{"compound": "AlOBr", "space_group": "P21/c", "method": "r2SCAN+rVV10", "heat of formation [eV atom⁻¹]": -2.38}
{"compound": "Ce3Nd2O9", "space_group": "I-4m2, No. 119", "method": "r²SCAN", "heat of formation [eV atom⁻¹]": -3.62}
{"compound": "HeAs2Se3", "space_group": "Pmn2_1, No. 31", "method": "r2SCAN+rVV10", "heat of formation [eV atom⁻¹]": -0.08}
{"compound": "Ca3ErGa2", "space_group": "Pmc2_1, No. 26", "system": "NM calculation", "method": "r²SCAN", "heat of formation [eV atom⁻¹]": -0.44}
{"compound": "Y2Pt", "space_group": "Pnma, No. 62", "method": "LDA", "heat of formation [eV atom⁻¹]": -0.94}
{"compound": "rubidium germanium bromide (RbGeBr3)", "space_group": "R3c, No. 161", "method": "r2SCAN+rVV10", "heat of formation [eV atom⁻¹]": -1.17}
{"compound": "BaPbS2", "space_group": "R-3m, No. 166", "method": "r2SCAN+rVV10", "heat of formation [eV atom⁻¹]": -1.54}
{"compound": "KZnAs", "space_group": "P6_3/mmc, No. 194", "method": "GGA-PBEsol", "heat of formation [eV atom⁻¹]": -0.45}
{"compound": "SrGa4As4", "space_group": "P-3m1, No. 164", "method": "r²SCAN", "heat of formation [eV atom⁻¹]": -0.60}
{"compound": "BaSr2As14", "space_group": "P2_1/c, No. 14", "method": "r2SCAN+rVV10", "heat of formation [eV atom⁻¹]": -0.52}
{"compound": "Ga2TeS2", "space_group": "I41md", "method": "r2SCAN+rVV10", "heat of formation [eV atom⁻¹]": -0.69}
{"compound": "PtP3", "space_group": "Im-3, No. 204", "method": "r²SCAN", "heat of formation [eV atom⁻¹]": -0.44}
{"compound": "padmaite (BiPdSe)", "method": "r²SCAN", "heat of formation [eV atom⁻¹]": -0.41}
{"compound": "LiAu2Sn", "space_group": "Fm-3m, No. 225", "method": "r²SCAN", "heat of formation [eV atom⁻¹]": -0.35}
{"compound": "brucite magnesium hydroxide", "method": "rev-vdW-DF2", "heat of formation [eV atom⁻¹]": -1.82, "measured": "formation enthalpy -924.5 kJ/mol (brucite, 298 K, calorimetry)"}
{"compound": "thorium titanate (ThTi2O6)", "space_group": "P-31m, No. 162", "method": "HSE", "heat of formation [eV atom⁻¹]": -3.47, "measured": "ThTi2O6 (C2/m): formation enthalpy -3097 kJ/mol, or -3.566 eV/atom (298 K, oxide melt drop solution calorimetry)"}
{"compound": "Th3Pt4", "space_group": "R-3, No. 148", "method": "r²SCAN", "heat of formation [eV atom⁻¹]": -1.31}
{"compound": "ZnBeGe2O6", "space_group": "C222, No. 21", "method": "r²SCAN", "heat of formation [eV atom⁻¹]": -1.94}
{"compound": "alpha-lithium ditellurite", "method": "r2SCAN+rVV10", "heat of formation [eV atom⁻¹]": -1.58}
{"compound": "Li2Mg4Hf9N14", "space_group": "R-3m, No. 166", "method": "r2SCAN+rVV10", "heat of formation [eV atom⁻¹]": -1.75}
{"compound": "Cs2GeBrCl3", "space_group": "Cm, No. 8", "method": "r2SCAN+rVV10", "heat of formation [eV atom⁻¹]": -1.72}
{"compound": "Li2ZnS2", "space_group": "P-4m2, No. 115", "method": "r2SCAN+rVV10", "heat of formation [eV atom⁻¹]": -1.19}
{"compound": "BaAgGa", "space_group": "P-6m2, No. 187", "method": "r2SCAN+rVV10", "heat of formation [eV atom⁻¹]": -0.34}
{"compound": "NaSmNiO4", "space_group": "I4mm, No. 107", "method": "r²SCAN", "heat of formation [eV atom⁻¹]": -2.09}